2H-ZnS, -1% biaxial strain in the (0001) plane by GGA-PBE => calculated bandgap energy 2.31 eV [lab value: unstrained ZnS (P63mc): band gap 3.87 eV]
TiWIrAl in F-43m by PET-MAD-S 1.6 (machine-learned potential) => bulk modulus K 209 GPa
rock-salt BaSe, at 8 GPa by B3PW91 => calculated minimum direct energy gap 3.009 eV [lab value: BaSe (NaCl type, Fm-3m) at ambient pressure: smallest direct gap 3.66 eV (single crystal, 2 K, direct gap at X point)]
rhombohedral Sb in R-3m, -1% biaxial strain in the (0001) plane by GGA-PBEsol => volume per atom 29.5 Å^3/atom [lab value: unstrained Sb (R-3m): volume 30.21 Å³/atom (299 K, diffraction)]
berndtite (SnS2) in No. 164, +0.5% biaxial strain in the (0001) plane by PBE+D3(BJ) => volume per atom 22.7 Å^3/atom
RbLaO2 in R-3m, at 2.5 GPa by AM05 => volume per atom 18.9 Å^3/atom [lab value: RbLaO2 (R-3m) at ambient pressure: volume 19.82 Å³/atom (diffraction)]
2H delafossite AgInO2 by PET-OMAD-S (machine-learned potential) => volume per atom 14.7 Å^3/atom [lab value: AgInO2 (R-3m): volume 14.63 Å³/atom (diffraction)]
Ti2CuAl in No. 139 by MACE-MPA-0 (machine-learned potential) => polycrystalline shear modulus in the Voigt-Reuss-Hill approximation 46.45 GPa, VRH-averaged elastic modulus E 121.8 GPa, C11 133.2 GPa, C12 85.22 GPa, C13 96.21 GPa, C33 147.5 GPa
La2Se3 in P-3m1 by GGA-PBEsol => volume per atom 28.9 Å^3/atom
AgI in No. 225 by GGA-PBEsol => calculated minimum direct energy gap 2.478 eV [lab value: AgI (wurtzite, P63mc): band gap 2.8 eV (300 K)]
rock-salt SrS by LDA => volume per atom 25.7 Å^3/atom [lab value: volume 27.26 Å³/atom (diffraction)]
cubic NiP2 by PET-OMAD-S (machine-learned potential) => volume per atom 13.1 Å^3/atom [lab value: NiP2 (C2/c): volume 14.50 Å³/atom (diffraction)]